Computed values

| formula | space group | experimental value | method | mean atomic volume [A^3/atom] |
|---|---|---|---|---|
| PtSb | F-43m, no. 216 | PtSb (P63/mmc): volume = 20.10 Å³/atom (diffraction) | LAK | 27.8 |